Simulation summary

At the DFT (LDA) level, Pb₂ZrTiO₆ (Pmm2) shows an average volume per atom of 13.2 Å3/atom.

Measurements on Fe (Im-3m) find a volume of 11.64 Å³/atom (10 K, diffraction). According to MEAM (force field), bcc Fe (Im-3m) has an average volume per atom of 11.7 Å3/atom.

According to PET-OMat-S+D3(BJ) (machine-learned potential), In2SbI (P63mc) (-1% biaxial strain in the (0001) plane) has an average volume per atom of 39.4 Å3/atom.

At the GFN1-xTB (tight binding) level, Sn₃Si₅ (P3m1) shows an average volume per atom of 25.6 Å3/atom.

At the PET-OMAD-S+D3(BJ) (machine-learned potential) level, Cs₂TlBiBr₆ (Fm3̄m) ((001) in-plane biaxial strain of -0.8%) shows an average volume per atom of 38.4 Å3/atom.

At the DFT (PBE) level, ZrTiN₂ (P4/mmm) ((110) in-plane biaxial strain of -1%) shows an average volume per atom of 10.8 Å3/atom.

According to DFT (r2SCAN), La₃TiO₆ (P6̄2m) has an average volume per atom of 20.2 Å3/atom.

At the DFT (PBE) level, Al₃B₅N₄As₄ (Cm) shows an average volume per atom of 14.3 Å3/atom.

As measured, LuAuSn (F-43m) at ambient pressure has a volume of 23.58 Å³/atom (diffraction). According to MACE-MPA-0 (machine-learned potential), MgAgAs-type LuAuSn (at 1 GPa) has an average volume per atom of 24.1 Å3/atom.

Experimentally, V3Si (Pm-3n) has a volume of 13.03 Å³/atom (diffraction). At the DFT (r2SCAN) level, V₃Si (P6₃/mmc) shows an average volume per atom of 13.1 Å3/atom.

According to DFT (PBEsol), CuGa₅Se₈ (P4̄2m) has an average volume per atom of 23.4 Å3/atom.

According to PBEsol+D3(BJ), Hg₂PBr (P3m1) has an average volume per atom of 24.5 Å3/atom.

According to DFT (PBE), YScInN₃ (I4mm) has an average volume per atom of 13.2 Å3/atom.

According to DFT (PBEsol), Ca2TeSe (P4mm) (P4mm order with 33% unlike pairs) has an average volume per atom of 28.4 Å3/atom.

According to DFT (PBEsol), Zr4MoC5 (R-3m) (+0.8% uniaxial strain along [0001]) has an average volume per atom of 12.2 Å3/atom.

According to DFT (PBE), ZrV₃N₄ (Cmmm) (remark: not the ground state; doubtful) has an average volume per atom of 9.7 Å3/atom.

According to DFT (PBE), BiSi2NbO8 (I-4m2) (+1.5% uniaxial strain along [001]) has an average volume per atom of 11.9 Å3/atom.

In the lab, NaCuO (I4/m) shows a volume of 15.31 Å³/atom (diffraction). According to DFT (PBE), NaCuO (P4/mmm) has an average volume per atom of 14.7 Å3/atom.

At the DFT (PBEsol) level, LaTiAl₄ (P6/mmm) (+1.5% axial strain in the [112̄0] direction) shows an average volume per atom of 19.8 Å3/atom.

Measurements on SiC (24-layer polytype, R3m) find a volume of 10.37 Å³/atom (diffraction). According to DFT (PBE), SiC (Cm) has an average volume per atom of 10.6 Å3/atom.

According to Stillinger-Weber (force field), Cd2SeTe (P3m1) (-0.5% biaxial strain in the (11-20) plane) has an average volume per atom of 30.5 Å3/atom.

At the DFT (LDA) level, Sc₄YN₅ (C2/m) shows an average volume per atom of 11.5 Å3/atom.

According to optB88-vdW, Ni₆SbS₂ (I4mm) has an average volume per atom of 13.6 Å3/atom.

Experimentally, unstrained KNbO3 (P4mm) has a volume of 12.98 Å³/atom (diffraction). According to DFT (PBE), rhombohedral KNbO₃ (R3m) (-1% axial strain in the [0001] direction) has an average volume per atom of 13.3 Å3/atom.

According to DFT (PBEsol), Mg3CdGe2Si2N8 (P1) has an average volume per atom of 11.5 Å3/atom.

At the DFT (PBE) level, Ga₄N₃As (Cm) shows an average volume per atom of 14.4 Å3/atom.

At the GFN1-xTB (tight binding) level, Co8GeSi7 (R3) shows an average volume per atom of 11.5 Å3/atom.

Measurements on WN (P-6m2) find a volume of 10.23 Å³/atom (diffraction). According to PET-OMat-S (machine-learned potential), WN (P6₃/mmc) has an average volume per atom of 10.3 Å3/atom.

According to SCAN, Hf₂Si₂SeS (P4mm) has an average volume per atom of 17.2 Å3/atom.

As measured, unstrained Se (P3121) has a volume of 26.10 Å³/atom (diffraction). According to PBE+D3, trigonal Se (P3221) (-1% biaxial strain in the (0001) plane) has an average volume per atom of 25.5 Å3/atom.

At the DFT (PBEsol) level, NaCsClI (P4/mmm) shows an average volume per atom of 42.7 Å3/atom.

According to DFT (LDA), GeSi3C4 (Pmm2) has an average volume per atom of 10.9 Å3/atom.